Calculated properties

Hg2NaO2I [P6222]
functional: DFT-r2SCAN
largest longitudinal e: 0.00 C/m²
largest longitudinal d: 0.0 pC/N
size of hydrostatic d: 0.0 pC/N
largest longitudinal g: 0.0 mV m/N
largest thickness coupling k2: 0.0 %
largest shear thickness coupling k2: 0.2 %

ErAsSe [Pnma]
functional: DFT-r2SCAN
rms displacement along one axis at 298 K (Er): 0.076 Å
rms displacement along one axis at 298 K (As): 0.082 Å
rms displacement along one axis at 298 K (Se): 0.075 Å

GdOF [R-3m]
functional: DFT-r2SCAN
vibrational free energy (50 K): 51 meV/atom
vibrational free energy (100 K): 49 meV/atom
vibrational free energy (200 K): 38 meV/atom
vibrational free energy (298 K): 18 meV/atom
vibrational free energy (600 K): -83 meV/atom
vibrational free energy (1000 K): -275 meV/atom

rock-salt PbTe [Fm-3m]
functional: r2SCAN+rVV10
calculated band gap: 1.0 eV
measured: band gap = 0.29 eV (powder, diffuse reflectance)

Ta2Co [I4/mcm]
functional: DFT-r2SCAN
calculated band gap with spin-orbit coupling: 0.00 eV
measured: band gap = 0 eV (C16, a metal, no gap)

AgInTeS [I212121]
functional: r2SCAN+rVV10 and r2SCAN
strongest Raman line: 161 cm-1
strongest Raman line percent of area: 40
strongest Raman line efficiency: 9100 ×10⁻⁹ per cm per sr
total Raman efficiency: 23000 ×10⁻⁹ per cm per sr
mean electronic permittivity: 8.16

Nb2P4O15 [P21], n-type conduction
functional: HSE06 + spin-orbit coupling
remark: The electrons are so heavy that they may hop rather than move in bands, which the calculation assumes
highest power factor over relaxation time (300 K): 3.6 ×10¹⁰ W/(m K² s)
highest power factor over relaxation time (600 K): 3.2 ×10¹⁰ W/(m K² s)
highest power factor over relaxation time (900 K): 2.7 ×10¹⁰ W/(m K² s)

Mg2NiO3 [Immm]
functional: r2SCAN+U
magnetic moment: 0.0 μB per atom

CrPSeS3 [C2/m]
functional: r2SCAN+rVV10
mean phonon frequency (Cr): 232 cm-1
mean phonon frequency (P): 391 cm-1
mean phonon frequency (Se): 165 cm-1
mean phonon frequency (S): 256 cm-1

Sc4GeTe4 [C2/m], at 600 K
functional: r2SCAN+rVV10
median free path (heat carriers): 29 nm
median speed (heat carriers): 2.1 km/s
median lifetime (heat carriers): 12 ps

Se2Cl2 [P21/c]
functional: r2SCAN+rVV10
isochoric specific heat at 298 K: 0.412 J/(g K)

UFeBa3S6 [R-3c]
functional: r2SCAN+rVV10
magnetic moment: 0.0 μB per atom